{"formula": "hexagonal B2NP", "sg": "P-6m2", "xc": "LDA", "remark": "without LO-TO splitting", "maximum zone-center phonon frequency (no LO-TO splitting) [1/cm]": 1378}
{"formula": "rhombohedral MgGeN2", "sg": "R3m", "case": "at 15 GPa", "xc": "PBE", "remark": "without LO-TO splitting", "maximum zone-center phonon frequency (no LO-TO splitting) [1/cm]": 861}
{"formula": "orthorhombic PdFeB2", "sg": "Pmc2_1", "xc": "SevenNet-l3i5 (machine-learned potential)", "remark": "doubtful: it relaxed to a cell whose proportions differ from the given one's by over 8%; without LO-TO splitting", "maximum zone-center phonon frequency (no LO-TO splitting) [1/cm]": 819}
{"formula": "AlN", "sg": "Fm-3m", "xc": "PBE+D3", "remark": "without LO-TO splitting", "maximum zone-center phonon frequency (no LO-TO splitting) [1/cm]": 464, "lab value": "AlN (F-43m): highest zone-centre phonon = 646 cm⁻¹ (film, infrared spectroscopic ellipsometry)"}
{"formula": "rhombohedral AlCu2Ni", "sg": "R-3m", "xc": "EAM (force field)", "remark": "without LO-TO splitting", "maximum zone-center phonon frequency (no LO-TO splitting) [1/cm]": 283}
{"formula": "rhombohedral GeSi3", "sg": "R3m", "case": "(0001) in-plane biaxial strain of +3%", "xc": "PET-OMat-S (machine-learned potential)", "remark": "without LO-TO splitting", "maximum zone-center phonon frequency (no LO-TO splitting) [1/cm]": 469, "lab value": "Si0.75Ge0.25 (diamond-type random alloy, Fd-3m): highest zone-centre phonon = 502 cm⁻¹ (film, 300 K, Raman scattering)"}
{"formula": "hexagonal MoSeTe", "sg": "P-6m2", "xc": "optB88-vdW", "remark": "without LO-TO splitting", "maximum zone-center phonon frequency (no LO-TO splitting) [1/cm]": 323}
{"formula": "trigonal TiSi4C5", "sg": "P3m1", "xc": "GFN1-xTB (tight binding)", "remark": "without LO-TO splitting", "maximum zone-center phonon frequency (no LO-TO splitting) [1/cm]": 798}